Relaxed structures from a DFT study of Li on Mo's site in MoSe2 (P63/mmc)

They can include metastable forms and reference structures, such as a clean host or a free molecule. Learned potentials proposed many of the starting structures, and made any amorphous part.

A periodic cell (LiMo17Se36, charge -1, atomic moments summing to 1.8 μB), relaxed in HSE06:
54
Lattice="9.916 0 0 4.958 8.5875 0 0 0 13.0926" pbc="T T T"
Se 1.724 0.898 1.617
Se 4.993 0.95 1.636
Se 8.252 0.932 1.617
Se 9.893 3.909 1.631
Se 4.957 6.681 1.642
Se 8.278 6.695 1.609
Se 11.562 6.7 1.622
Se 3.261 3.797 1.657
Se 6.62 3.802 1.655
Mo 3.325 1.841 3.256
Mo 6.596 1.892 3.288
Li 9.966 1.943 3.272
Mo 4.942 4.759 3.269
Mo 8.261 4.836 3.272
Mo 11.515 4.835 3.274
Mo 6.66 7.593 3.271
Mo 9.924 7.638 3.269
Mo 13.195 7.619 3.256
Se 1.707 0.89 4.913
Se 4.962 0.946 4.906
Se 8.24 0.945 4.922
Se 3.26 3.791 4.875
Se 6.614 3.815 4.901
Se 9.911 3.916 4.918
Se 4.949 6.688 4.887
Se 8.281 6.692 4.931
Se 11.576 6.714 4.913
Se 3.304 1.907 8.179
Se 6.611 1.906 8.177
Se 9.916 1.908 8.18
Se 4.955 4.77 8.182
Se 8.264 4.771 8.179
Se 11.567 4.771 8.178
Se 6.609 7.633 8.18
Se 9.916 7.634 8.182
Se 13.221 7.635 8.179
Mo 1.657 0.956 9.816
Mo 4.962 0.96 9.816
Mo 8.266 0.957 9.816
Mo 3.306 3.818 9.817
Mo 6.615 3.818 9.814
Mo 9.919 3.822 9.816
Mo 4.96 6.684 9.817
Mo 8.264 6.682 9.816
Mo 11.575 6.682 9.816
Se 9.916 7.633 11.45
Se 3.304 1.906 11.455
Se 6.612 1.907 11.453
Se 9.916 1.909 11.452
Se 4.957 4.768 11.45
Se 8.262 4.77 11.452
Se 11.567 4.771 11.453
Se 6.61 7.634 11.454
Se 13.22 7.635 11.455

A periodic cell (LiMo17Se36, charge -2, atomic moments summing to 2.6 μB), relaxed in HSE06:
54
Lattice="9.916 0 0 4.958 8.5875 0 0 0 13.0926" pbc="T T T"
Se 1.702 0.915 1.617
Se 4.968 0.943 1.619
Se 8.243 0.938 1.627
Se 9.904 3.889 1.617
Se 8.279 6.694 1.615
Se 11.559 6.695 1.617
Se 3.275 3.801 1.659
Se 6.629 3.807 1.658
Se 4.959 6.697 1.657
Mo 3.344 1.857 3.267
Mo 6.569 1.87 3.272
Li 9.949 1.933 3.274
Mo 4.949 4.764 3.269
Mo 8.276 4.833 3.269
Mo 11.542 4.832 3.271
Mo 6.667 7.613 3.27
Mo 9.92 7.638 3.269
Mo 13.168 7.615 3.267
Se 1.7 0.912 4.921
Se 4.963 0.941 4.921
Se 8.237 0.94 4.915
Se 3.275 3.8 4.879
Se 6.629 3.81 4.882
Se 9.908 3.89 4.924
Se 4.958 6.698 4.881
Se 8.281 6.691 4.923
Se 11.562 6.697 4.921
Se 3.304 1.907 8.177
Se 6.612 1.906 8.176
Se 9.916 1.909 8.178
Se 4.957 4.772 8.181
Se 8.264 4.77 8.177
Se 11.567 4.77 8.176
Se 6.609 7.635 8.177
Se 9.915 7.634 8.182
Se 13.222 7.637 8.176
Mo 1.658 0.956 9.816
Mo 4.962 0.961 9.816
Mo 8.265 0.957 9.816
Mo 3.306 3.818 9.816
Mo 6.616 3.818 9.815
Mo 9.919 3.823 9.816
Mo 4.96 6.685 9.817
Mo 8.263 6.681 9.816
Mo 11.575 6.681 9.815
Se 3.304 1.907 11.456
Se 6.614 1.907 11.456
Se 9.916 1.908 11.454
Se 4.958 4.769 11.451
Se 8.263 4.769 11.454
Se 11.568 4.771 11.455
Se 6.61 7.635 11.456
Se 9.916 7.632 11.45
Se 13.22 7.636 11.456

A periodic cell (LiMo17Se36, charge -3, atomic moments summing to 1.7 μB), relaxed in HSE06:
54
Lattice="9.916 0 0 4.958 8.5875 0 0 0 13.0926" pbc="T T T"
Se 1.722 0.908 1.622
Se 4.983 0.938 1.598
Se 6.609 3.814 1.649
Se 9.907 3.895 1.62
Se 8.284 6.684 1.61
Se 11.562 6.711 1.605
Se 8.255 0.954 1.652
Se 3.249 3.787 1.679
Se 4.953 6.698 1.661
Mo 3.379 1.815 3.271
Mo 6.559 1.893 3.268
Li 9.977 1.942 3.277
Mo 4.941 4.766 3.269
Mo 8.234 4.833 3.269
Mo 11.515 4.872 3.268
Mo 6.679 7.584 3.27
Mo 9.927 7.64 3.269
Mo 13.167 7.614 3.273
Se 1.727 0.906 4.919
Se 4.987 0.936 4.94
Se 8.252 0.947 4.895
Se 3.248 3.788 4.859
Se 6.61 3.813 4.887
Se 9.905 3.892 4.918
Se 4.953 6.697 4.882
Se 8.286 6.682 4.929
Se 11.56 6.706 4.934
Se 3.304 1.907 8.173
Se 6.613 1.906 8.173
Se 9.916 1.91 8.176
Se 4.955 4.771 8.179
Se 8.264 4.769 8.174
Se 11.565 4.77 8.172
Se 6.609 7.634 8.174
Se 9.915 7.636 8.18
Se 13.22 7.639 8.171
Mo 1.659 0.954 9.815
Mo 4.961 0.962 9.817
Mo 8.264 0.956 9.816
Mo 3.304 3.817 9.816
Mo 6.616 3.817 9.816
Mo 9.918 3.825 9.817
Mo 4.959 6.686 9.816
Mo 8.261 6.679 9.816
Mo 11.575 6.681 9.815
Se 3.302 1.905 11.46
Se 6.615 1.905 11.46
Se 9.917 1.908 11.455
Se 4.956 4.769 11.453
Se 8.263 4.769 11.457
Se 11.568 4.77 11.458
Se 6.61 7.635 11.458
Se 9.917 7.631 11.452
Se 13.22 7.637 11.458

A periodic cell (LiMo17Se36, charge -4, atomic moments summing to 0.9 μB), relaxed in HSE06:
54
Lattice="9.916 0 0 4.958 8.5875 0 0 0 13.0926" pbc="T T T"
Se 1.712 0.92 1.646
Se 4.973 0.939 1.605
Se 8.242 0.932 1.644
Se 9.921 3.873 1.62
Se 8.303 6.68 1.61
Se 11.559 6.682 1.597
Se 3.293 3.803 1.664
Se 6.626 3.816 1.65
Se 4.973 6.724 1.68
Mo 3.389 1.869 3.279
Mo 6.553 1.89 3.266
Li 9.949 1.947 3.27
Mo 4.961 4.779 3.273
Mo 8.259 4.832 3.268
Mo 11.566 4.846 3.271
Mo 6.727 7.602 3.279
Mo 9.931 7.621 3.273
Mo 13.13 7.598 3.275
Se 1.732 0.911 4.925
Se 4.985 0.936 4.941
Se 8.254 0.932 4.888
Se 3.292 3.808 4.885
Se 6.631 3.813 4.885
Se 9.918 3.856 4.91
Se 4.971 6.719 4.876
Se 8.309 6.67 4.936
Se 11.557 6.676 4.949
Se 3.304 1.907 8.168
Se 6.614 1.905 8.169
Se 9.917 1.911 8.173
Se 4.958 4.775 8.174
Se 8.265 4.769 8.168
Se 11.566 4.769 8.168
Se 6.609 7.633 8.167
Se 9.917 7.637 8.177
Se 13.22 7.64 8.165
Mo 1.662 0.951 9.812
Mo 4.96 0.965 9.818
Mo 8.264 0.955 9.814
Mo 3.305 3.817 9.814
Mo 6.616 3.816 9.813
Mo 9.918 3.829 9.817
Mo 4.959 6.689 9.815
Mo 8.259 6.678 9.813
Mo 11.578 6.678 9.813
Se 3.3 1.905 11.462
Se 6.617 1.905 11.463
Se 9.919 1.908 11.455
Se 4.96 4.771 11.454
Se 8.261 4.77 11.46
Se 11.568 4.769 11.46
Se 6.611 7.636 11.46
Se 9.918 7.631 11.452
Se 13.22 7.639 11.461

A periodic cell (LiMo17Se36, charge -5), relaxed in HSE06:
54
Lattice="9.916 0 0 4.958 8.5875 0 0 0 13.0926" pbc="T T T"
Se 1.684 0.925 1.645
Se 4.968 0.941 1.589
Se 8.236 0.94 1.636
Se 6.623 3.814 1.649
Se 9.912 3.886 1.63
Se 8.28 6.698 1.623
Se 11.565 6.707 1.598
Se 3.274 3.799 1.665
Se 4.962 6.693 1.662
Mo 3.379 1.848 3.271
Mo 6.532 1.885 3.263
Li 9.933 1.933 3.276
Mo 4.955 4.767 3.269
Mo 8.267 4.841 3.265
Mo 11.55 4.864 3.266
Mo 6.666 7.596 3.275
Mo 9.928 7.645 3.269
Mo 13.168 7.575 3.277
Se 1.701 0.919 4.909
Se 4.975 0.942 4.947
Se 8.236 0.934 4.905
Se 3.272 3.801 4.872
Se 6.63 3.813 4.876
Se 9.909 3.871 4.9
Se 4.961 6.686 4.893
Se 8.284 6.691 4.916
Se 11.56 6.698 4.943
Se 3.304 1.909 8.169
Se 6.616 1.901 8.166
Se 9.922 1.913 8.178
Se 4.963 4.776 8.167
Se 8.258 4.769 8.167
Se 11.568 4.769 8.171
Se 6.604 7.625 8.164
Se 9.917 7.637 8.177
Se 13.221 7.643 8.16
Mo 1.668 0.94 9.813
Mo 4.962 0.965 9.818
Mo 8.265 0.955 9.816
Mo 3.317 3.823 9.815
Mo 6.611 3.811 9.816
Mo 9.913 3.839 9.819
Mo 4.954 6.685 9.816
Mo 8.252 6.676 9.816
Mo 11.58 6.68 9.814
Se 3.302 1.908 11.462
Se 6.619 1.901 11.472
Se 9.923 1.911 11.454
Se 4.965 4.773 11.464
Se 8.252 4.77 11.465
Se 11.571 4.771 11.46
Se 6.606 7.631 11.468
Se 9.919 7.633 11.455
Se 13.219 7.641 11.466

A periodic cell (LiMo17Se36, charge -3), relaxed in HSE06 with forces of up to 0.11 eV/Å left:
54
Lattice="9.916 0 0 4.958 8.5875 0 0 0 13.0926" pbc="T T T"
Se 1.703 0.901 1.633
Se 8.21 0.919 1.641
Se 4.943 0.954 1.63
Se 3.303 3.821 1.647
Se 9.902 3.876 1.643
Se 8.299 6.687 1.594
Se 11.549 6.669 1.606
Se 6.634 3.817 1.651
Se 4.965 6.726 1.664
Mo 3.331 1.908 3.267
Mo 6.554 1.897 3.269
Li 9.921 1.915 3.283
Mo 4.966 4.786 3.269
Mo 11.57 4.815 3.268
Mo 8.274 4.858 3.268
Mo 6.718 7.595 3.267
Mo 9.912 7.615 3.268
Mo 13.144 7.588 3.269
Se 1.703 0.901 4.898
Se 8.206 0.913 4.902
Se 4.944 0.951 4.906
Se 3.3 3.822 4.89
Se 6.635 3.816 4.885
Se 9.902 3.877 4.901
Se 4.967 6.727 4.875
Se 8.298 6.687 4.941
Se 11.548 6.666 4.929
Se 3.304 1.909 8.172
Se 6.614 1.904 8.17
Se 9.917 1.909 8.177
Se 4.959 4.774 8.18
Se 8.267 4.771 8.172
Se 11.565 4.769 8.169
Se 6.611 7.636 8.173
Se 9.917 7.638 8.18
Se 13.219 7.638 8.169
Mo 1.661 0.955 9.816
Mo 4.961 0.965 9.818
Mo 8.262 0.954 9.816
Mo 3.303 3.817 9.817
Mo 6.618 3.815 9.816
Mo 9.919 3.826 9.818
Mo 4.96 6.689 9.817
Mo 8.262 6.68 9.817
Mo 11.578 6.678 9.816
Se 3.302 1.905 11.464
Se 6.615 1.903 11.465
Se 9.917 1.908 11.455
Se 4.96 4.771 11.453
Se 8.264 4.769 11.46
Se 11.568 4.77 11.461
Se 6.613 7.638 11.462
Se 9.92 7.633 11.454
Se 13.22 7.639 11.463

A periodic cell (LiMo17Se36, charge -1), relaxed in HSE06:
54
Lattice="9.916 0 0 4.958 8.5875 0 0 0 13.0926" pbc="T T T"
Se 1.762 0.865 1.616
Se 5.002 0.953 1.63
Se 6.614 3.818 1.649
Se 9.896 3.967 1.622
Se 4.959 6.668 1.644
Se 8.292 6.7 1.584
Se 11.587 6.723 1.629
Se 8.297 0.968 1.651
Se 3.229 3.775 1.677
Mo 3.344 1.803 3.273
Mo 6.613 1.899 3.273
Li 10.046 1.992 3.267
Mo 4.93 4.747 3.273
Mo 8.209 4.881 3.275
Mo 11.498 4.862 3.275
Mo 6.668 7.527 3.27
Mo 9.93 7.645 3.273
Mo 13.222 7.629 3.272
Se 1.757 0.866 4.921
Se 5.003 0.952 4.916
Se 8.302 0.969 4.891
Se 3.23 3.774 4.871
Se 6.613 3.817 4.898
Se 9.897 3.967 4.929
Se 4.96 6.67 4.899
Se 11.589 6.724 4.917
Se 8.29 6.702 4.961
Se 3.316 1.913 8.182
Se 6.624 1.913 8.181
Se 9.929 1.916 8.184
Se 4.965 4.775 8.185
Se 8.273 4.777 8.183
Se 11.578 4.778 8.181
Se 6.62 7.639 8.185
Se 9.928 7.642 8.186
Se 13.233 7.643 8.181
Mo 1.67 0.962 9.82
Mo 4.974 0.967 9.819
Mo 8.278 0.964 9.819
Mo 3.316 3.824 9.819
Mo 6.625 3.824 9.819
Mo 9.93 3.83 9.819
Mo 4.971 6.69 9.819
Mo 8.275 6.688 9.819
Mo 11.587 6.689 9.818
Se 3.316 1.913 11.457
Se 6.625 1.913 11.457
Se 9.929 1.916 11.455
Se 4.965 4.774 11.453
Se 8.273 4.777 11.453
Se 11.579 4.778 11.456
Se 6.62 7.639 11.455
Se 9.93 7.64 11.452
Se 13.232 7.642 11.457

A periodic cell (LiMo17Se36, charge -2, atomic moments summing to 0.9 μB), relaxed in HSE06:
54
Lattice="9.916 0 0 4.958 8.5875 0 0 0 13.0926" pbc="T T T"
Se 1.735 0.888 1.611
Se 8.243 0.937 1.634
Se 4.975 0.95 1.629
Se 6.613 3.822 1.647
Se 9.896 3.891 1.629
Se 8.29 6.68 1.602
Se 11.553 6.695 1.612
Se 3.265 3.801 1.66
Se 4.953 6.714 1.664
Mo 3.342 1.857 3.268
Mo 6.579 1.903 3.27
Li 9.971 1.918 3.279
Mo 4.946 4.771 3.269
Mo 8.257 4.83 3.271
Mo 11.527 4.837 3.269
Mo 6.7 7.59 3.268
Mo 9.918 7.626 3.269
Mo 13.149 7.62 3.27
Se 1.736 0.887 4.924
Se 4.975 0.949 4.909
Se 8.237 0.933 4.912
Se 3.265 3.801 4.877
Se 6.611 3.822 4.892
Se 9.896 3.894 4.914
Se 4.954 6.714 4.874
Se 8.29 6.681 4.936
Se 11.552 6.694 4.926
Se 3.304 1.908 8.176
Se 6.612 1.907 8.176
Se 9.917 1.908 8.178
Se 4.955 4.772 8.181
Se 8.263 4.77 8.177
Se 11.566 4.771 8.176
Se 6.609 7.634 8.178
Se 9.915 7.636 8.181
Se 13.22 7.638 8.175
Mo 1.659 0.955 9.816
Mo 4.961 0.962 9.816
Mo 8.265 0.957 9.816
Mo 3.305 3.818 9.816
Mo 6.614 3.818 9.816
Mo 9.919 3.822 9.816
Mo 4.959 6.686 9.817
Mo 8.263 6.681 9.816
Mo 11.575 6.682 9.815
Se 3.304 1.907 11.457
Se 6.613 1.907 11.457
Se 9.917 1.908 11.454
Se 4.956 4.77 11.452
Se 8.263 4.769 11.454
Se 11.567 4.771 11.455
Se 6.61 7.634 11.456
Se 9.917 7.633 11.45
Se 13.22 7.637 11.456

A periodic cell (LiMo17Se36, atomic moments summing to 0.7 μB), relaxed in HSE06 with forces of up to 0.12 eV/Å left:
54
Lattice="9.916 0 0 4.958 8.5875 0 0 0 13.0926" pbc="T T T"
Se 1.75 0.855 1.624
Se 5.004 0.945 1.618
Se 6.609 3.819 1.648
Se 9.877 3.968 1.616
Se 4.961 6.654 1.641
Se 8.29 6.706 1.581
Se 11.574 6.72 1.618
Se 8.345 0.984 1.694
Se 3.226 3.775 1.672
Mo 3.343 1.805 3.268
Mo 6.599 1.911 3.281
Li 10.092 2.033 3.268
Mo 4.926 4.742 3.273
Mo 8.218 4.882 3.271
Mo 11.499 4.859 3.277
Mo 6.669 7.534 3.273
Mo 9.931 7.647 3.273
Mo 13.226 7.609 3.268
Se 8.344 0.992 4.844
Se 1.741 0.852 4.919
Se 4.989 0.942 4.93
Se 3.227 3.772 4.874
Se 6.609 3.825 4.902
Se 9.886 3.968 4.933
Se 4.958 6.657 4.902
Se 11.581 6.726 4.926
Se 8.292 6.701 4.965
Se 3.315 1.912 8.184
Se 6.623 1.913 8.184
Se 9.928 1.916 8.184
Se 4.964 4.774 8.185
Se 8.271 4.776 8.185
Se 11.578 4.777 8.182
Se 6.619 7.637 8.186
Se 9.928 7.641 8.187
Se 13.233 7.642 8.184
Mo 1.667 0.963 9.819
Mo 4.973 0.965 9.819
Mo 8.28 0.965 9.819
Mo 3.316 3.824 9.819
Mo 6.623 3.825 9.818
Mo 9.93 3.828 9.819
Mo 4.97 6.687 9.819
Mo 8.276 6.688 9.819
Mo 11.585 6.688 9.819
Se 3.315 1.912 11.455
Se 6.624 1.913 11.454
Se 9.928 1.916 11.454
Se 4.964 4.773 11.453
Se 8.271 4.776 11.451
Se 11.578 4.777 11.454
Se 6.619 7.637 11.452
Se 9.929 7.639 11.45
Se 13.232 7.641 11.454

A periodic cell (LiMo17Se36, charge +1), relaxed in DD-RSH-CAM:
54
Lattice="9.916 0 0 4.958 8.5875 0 0 0 13.0926" pbc="T T T"
Se 1.753 0.887 1.611
Se 5.025 0.949 1.642
Se 9.844 3.928 1.629
Se 4.979 6.653 1.631
Se 8.266 6.72 1.594
Se 11.534 6.663 1.622
Se 8.308 0.915 1.663
Se 3.244 3.789 1.655
Se 6.617 3.788 1.67
Mo 3.315 1.835 3.236
Mo 13.197 7.618 3.206
Mo 6.599 1.88 3.345
Li 10.014 2.005 3.264
Mo 4.93 4.741 3.275
Mo 11.517 4.824 3.302
Mo 8.232 4.86 3.259
Mo 6.661 7.554 3.298
Mo 9.916 7.637 3.275
Se 1.678 0.841 4.907
Se 4.915 0.938 4.922
Se 8.255 0.989 4.896
Se 3.245 3.775 4.886
Se 6.614 3.838 4.92
Se 9.915 3.957 4.94
Se 4.934 6.675 4.885
Se 11.594 6.74 4.911
Se 8.296 6.673 4.957
Se 3.304 1.905 8.192
Se 6.612 1.9 8.185
Se 9.915 1.906 8.191
Se 4.952 4.769 8.192
Se 8.262 4.769 8.191
Se 11.567 4.77 8.189
Se 6.606 7.629 8.191
Se 9.916 7.632 8.193
Se 13.221 7.633 8.193
Mo 1.656 0.957 9.82
Mo 4.963 0.958 9.819
Mo 8.267 0.957 9.82
Mo 3.306 3.818 9.82
Mo 6.613 3.817 9.815
Mo 9.919 3.821 9.819
Mo 4.958 6.683 9.824
Mo 8.265 6.681 9.819
Mo 11.574 6.683 9.821
Se 6.612 1.907 11.447
Se 9.914 1.909 11.449
Se 4.955 4.766 11.448
Se 8.258 4.769 11.448
Se 11.566 4.771 11.448
Se 6.609 7.632 11.448
Se 9.915 7.633 11.447
Se 3.303 1.905 11.452
Se 13.216 7.637 11.455

A periodic cell (LiMo17Se36, atomic moments summing to 2.5 μB), relaxed in DD-RSH-CAM:
54
Lattice="9.916 0 0 4.958 8.5875 0 0 0 13.0926" pbc="T T T"
Se 1.715 0.878 1.634
Se 4.983 0.951 1.634
Se 6.619 3.819 1.648
Se 9.898 3.932 1.627
Se 4.963 6.67 1.645
Se 8.29 6.7 1.613
Se 11.574 6.715 1.621
Se 8.302 0.96 1.673
Se 3.263 3.797 1.664
Mo 3.325 1.852 3.273
Mo 6.606 1.914 3.272
Li 10.04 2.007 3.272
Mo 4.945 4.755 3.273
Mo 8.262 4.839 3.273
Mo 11.521 4.837 3.272
Mo 6.661 7.58 3.272
Mo 9.938 7.647 3.273
Mo 13.215 7.603 3.273
Se 1.718 0.877 4.913
Se 4.986 0.95 4.912
Se 8.304 0.958 4.872
Se 3.264 3.796 4.881
Se 6.619 3.818 4.898
Se 9.898 3.931 4.918
Se 4.964 6.67 4.899
Se 8.29 6.7 4.932
Se 11.574 6.713 4.924
Se 3.316 1.913 8.187
Se 6.623 1.913 8.188
Se 9.928 1.915 8.188
Se 4.967 4.776 8.189
Se 8.274 4.777 8.188
Se 11.578 4.777 8.186
Se 6.62 7.638 8.189
Se 9.928 7.64 8.19
Se 13.233 7.641 8.188
Mo 1.668 0.963 9.819
Mo 4.973 0.966 9.819
Mo 8.28 0.965 9.819
Mo 3.318 3.825 9.819
Mo 6.626 3.826 9.819
Mo 9.93 3.828 9.818
Mo 4.972 6.689 9.819
Mo 8.277 6.688 9.819
Mo 11.585 6.688 9.819
Se 6.623 1.914 11.45
Se 9.928 1.915 11.449
Se 4.967 4.775 11.449
Se 8.273 4.777 11.449
Se 11.579 4.777 11.45
Se 6.621 7.638 11.449
Se 9.928 7.64 11.447
Se 13.232 7.641 11.45
Se 3.316 1.913 11.451

A periodic cell (LiMo17Se36, charge -1, atomic moments summing to 1.8 μB), relaxed in DD-RSH-CAM:
54
Lattice="9.916 0 0 4.958 8.5875 0 0 0 13.0926" pbc="T T T"
Se 1.722 0.898 1.618
Se 8.253 0.932 1.619
Se 4.992 0.951 1.642
Se 9.893 3.908 1.632
Se 4.957 6.681 1.645
Se 8.277 6.695 1.613
Se 11.563 6.699 1.627
Se 3.262 3.798 1.659
Se 6.62 3.802 1.658
Mo 3.32 1.845 3.256
Mo 6.598 1.893 3.288
Li 9.966 1.944 3.273
Mo 4.942 4.759 3.27
Mo 8.263 4.833 3.272
Mo 11.516 4.83 3.275
Mo 6.658 7.595 3.271
Mo 9.924 7.638 3.27
Mo 13.197 7.62 3.256
Se 1.706 0.891 4.912
Se 4.961 0.948 4.901
Se 8.241 0.945 4.919
Se 3.262 3.792 4.873
Se 6.614 3.814 4.898
Se 9.911 3.915 4.917
Se 4.949 6.687 4.884
Se 8.281 6.691 4.927
Se 11.576 6.713 4.907
Se 3.304 1.907 8.183
Se 6.611 1.906 8.181
Se 9.916 1.908 8.184
Se 4.955 4.77 8.186
Se 8.263 4.77 8.182
Se 11.567 4.771 8.182
Se 6.608 7.633 8.184
Se 9.916 7.634 8.186
Se 13.221 7.635 8.183
Mo 1.657 0.956 9.816
Mo 4.962 0.961 9.816
Mo 8.266 0.957 9.816
Mo 3.306 3.818 9.816
Mo 6.615 3.818 9.814
Mo 9.919 3.823 9.816
Mo 4.96 6.684 9.817
Mo 8.264 6.682 9.816
Mo 11.575 6.682 9.816
Se 6.612 1.907 11.449
Se 9.916 1.909 11.448
Se 4.957 4.768 11.446
Se 8.262 4.77 11.448
Se 11.567 4.771 11.449
Se 6.61 7.634 11.45
Se 9.916 7.633 11.446
Se 3.304 1.906 11.451
Se 13.22 7.635 11.451

A periodic cell (LiMo17Se36, charge -2, atomic moments summing to 2.7 μB), relaxed in DD-RSH-CAM:
54
Lattice="9.916 0 0 4.958 8.5875 0 0 0 13.0926" pbc="T T T"
Se 1.701 0.916 1.619
Se 4.969 0.944 1.623
Se 8.245 0.94 1.63
Se 9.904 3.888 1.619
Se 8.279 6.694 1.62
Se 11.56 6.695 1.622
Se 3.274 3.801 1.663
Se 6.629 3.807 1.662
Se 4.959 6.696 1.661
Mo 3.341 1.856 3.267
Mo 6.571 1.87 3.272
Li 9.95 1.934 3.274
Mo 4.948 4.763 3.269
Mo 8.277 4.831 3.269
Mo 11.539 4.83 3.271
Mo 6.667 7.615 3.27
Mo 9.92 7.638 3.269
Mo 13.169 7.618 3.267
Se 1.699 0.912 4.919
Se 4.964 0.942 4.916
Se 8.24 0.942 4.912
Se 3.274 3.8 4.875
Se 6.628 3.81 4.878
Se 9.908 3.889 4.922
Se 4.957 6.697 4.877
Se 8.281 6.691 4.919
Se 11.563 6.698 4.916
Se 3.304 1.907 8.181
Se 6.612 1.906 8.18
Se 9.916 1.909 8.182
Se 4.957 4.771 8.185
Se 8.264 4.77 8.18
Se 11.566 4.77 8.18
Se 6.609 7.635 8.181
Se 9.915 7.634 8.186
Se 13.222 7.637 8.179
Mo 1.658 0.956 9.816
Mo 4.962 0.961 9.817
Mo 8.265 0.957 9.816
Mo 3.306 3.818 9.816
Mo 6.616 3.817 9.815
Mo 9.919 3.823 9.816
Mo 4.96 6.685 9.817
Mo 8.262 6.681 9.816
Mo 11.575 6.681 9.815
Se 9.916 1.908 11.45
Se 4.958 4.769 11.447
Se 9.916 7.632 11.446
Se 3.303 1.906 11.453
Se 6.614 1.906 11.453
Se 8.263 4.769 11.451
Se 11.568 4.77 11.451
Se 6.61 7.635 11.452
Se 13.22 7.636 11.453

A periodic cell (LiMo17Se36, charge -3, atomic moments summing to 1.8 μB), relaxed in DD-RSH-CAM:
54
Lattice="9.916 0 0 4.958 8.5875 0 0 0 13.0926" pbc="T T T"
Se 1.72 0.91 1.624
Se 4.984 0.937 1.6
Se 9.906 3.893 1.622
Se 8.283 6.685 1.612
Se 11.563 6.711 1.611
Se 8.257 0.955 1.654
Se 3.249 3.787 1.683
Se 6.609 3.813 1.651
Se 4.952 6.699 1.664
Mo 3.379 1.812 3.271
Mo 6.559 1.891 3.267
Li 9.978 1.942 3.276
Mo 4.942 4.767 3.269
Mo 8.236 4.835 3.269
Mo 11.513 4.87 3.268
Mo 6.68 7.588 3.27
Mo 9.926 7.639 3.269
Mo 13.168 7.618 3.272
Se 1.725 0.908 4.916
Se 4.988 0.935 4.938
Se 8.254 0.949 4.893
Se 3.248 3.788 4.856
Se 6.61 3.812 4.884
Se 9.904 3.89 4.916
Se 4.953 6.697 4.878
Se 8.284 6.683 4.926
Se 11.56 6.706 4.928
Se 3.304 1.907 8.177
Se 6.613 1.905 8.177
Se 9.916 1.91 8.18
Se 4.955 4.771 8.183
Se 8.264 4.769 8.177
Se 11.565 4.77 8.176
Se 6.609 7.634 8.177
Se 9.915 7.636 8.184
Se 13.22 7.639 8.174
Mo 1.659 0.954 9.815
Mo 4.961 0.962 9.818
Mo 8.264 0.956 9.816
Mo 3.304 3.817 9.816
Mo 6.616 3.817 9.816
Mo 9.918 3.825 9.817
Mo 4.959 6.687 9.816
Mo 8.261 6.679 9.816
Mo 11.575 6.681 9.815
Se 4.956 4.769 11.449
Se 9.916 7.631 11.448
Se 3.302 1.905 11.456
Se 6.615 1.905 11.457
Se 9.917 1.908 11.452
Se 8.263 4.769 11.454
Se 11.567 4.77 11.455
Se 6.61 7.635 11.455
Se 13.22 7.637 11.455

A periodic cell (LiMo17Se36, charge -4, atomic moments summing to 0.9 μB), relaxed in DD-RSH-CAM:
54
Lattice="9.916 0 0 4.958 8.5875 0 0 0 13.0926" pbc="T T T"
Se 1.71 0.92 1.647
Se 4.974 0.938 1.607
Se 8.247 0.933 1.645
Se 9.92 3.871 1.622
Se 8.303 6.682 1.612
Se 11.558 6.685 1.597
Se 3.291 3.801 1.668
Se 6.627 3.816 1.655
Se 4.973 6.723 1.684
Mo 3.389 1.861 3.278
Mo 6.555 1.885 3.266
Li 9.951 1.947 3.27
Mo 4.959 4.778 3.273
Mo 8.263 4.836 3.268
Mo 11.561 4.852 3.27
Mo 6.726 7.603 3.279
Mo 9.93 7.622 3.273
Mo 13.128 7.6 3.275
Se 1.731 0.91 4.922
Se 4.987 0.936 4.939
Se 8.26 0.934 4.887
Se 3.289 3.806 4.88
Se 6.632 3.813 4.88
Se 9.918 3.854 4.907
Se 4.971 6.718 4.871
Se 8.309 6.671 4.934
Se 11.556 6.68 4.948
Se 3.304 1.907 8.171
Se 6.614 1.904 8.173
Se 9.917 1.911 8.177
Se 4.957 4.774 8.179
Se 8.265 4.769 8.171
Se 11.565 4.769 8.172
Se 6.609 7.633 8.171
Se 9.917 7.637 8.181
Se 13.219 7.64 8.168
Mo 1.663 0.951 9.812
Mo 4.961 0.965 9.818
Mo 8.264 0.955 9.814
Mo 3.304 3.817 9.815
Mo 6.617 3.816 9.813
Mo 9.918 3.829 9.817
Mo 4.959 6.689 9.815
Mo 8.259 6.678 9.814
Mo 11.578 6.678 9.814
Se 4.959 4.771 11.45
Se 9.917 7.631 11.448
Se 3.3 1.905 11.458
Se 6.617 1.904 11.46
Se 9.919 1.908 11.451
Se 8.261 4.769 11.457
Se 11.568 4.769 11.457
Se 6.612 7.636 11.457
Se 13.219 7.639 11.458

A periodic cell (LiMo17Se36, charge -5), relaxed in DD-RSH-CAM:
54
Lattice="9.916 0 0 4.958 8.5875 0 0 0 13.0926" pbc="T T T"
Se 1.683 0.926 1.648
Se 4.967 0.941 1.593
Se 8.238 0.941 1.64
Se 9.912 3.885 1.633
Se 8.28 6.698 1.627
Se 11.564 6.708 1.602
Se 3.274 3.798 1.668
Se 6.624 3.814 1.653
Se 4.962 6.694 1.666
Mo 3.378 1.847 3.271
Mo 6.532 1.885 3.263
Li 9.934 1.934 3.276
Mo 4.955 4.767 3.269
Mo 8.269 4.841 3.264
Mo 11.549 4.864 3.266
Mo 6.667 7.598 3.275
Mo 9.928 7.645 3.269
Mo 13.167 7.575 3.277
Se 1.7 0.92 4.905
Se 4.975 0.941 4.943
Se 8.238 0.934 4.9
Se 3.272 3.801 4.869
Se 6.63 3.813 4.872
Se 9.908 3.87 4.897
Se 4.961 6.686 4.889
Se 8.284 6.691 4.912
Se 11.559 6.698 4.94
Se 3.304 1.908 8.172
Se 6.616 1.9 8.169
Se 9.922 1.913 8.181
Se 4.963 4.776 8.171
Se 8.258 4.769 8.17
Se 11.568 4.769 8.175
Se 6.604 7.625 8.168
Se 9.917 7.637 8.18
Se 13.22 7.644 8.163
Mo 1.668 0.94 9.813
Mo 4.962 0.964 9.818
Mo 8.264 0.955 9.815
Mo 3.316 3.823 9.816
Mo 6.611 3.81 9.815
Mo 9.913 3.839 9.819
Mo 4.954 6.685 9.816
Mo 8.252 6.676 9.816
Mo 11.579 6.68 9.814
Se 3.302 1.907 11.459
Se 6.619 1.9 11.469
Se 9.923 1.911 11.45
Se 4.965 4.773 11.46
Se 8.252 4.77 11.461
Se 11.571 4.771 11.457
Se 6.606 7.632 11.464
Se 9.919 7.633 11.452
Se 13.218 7.642 11.462
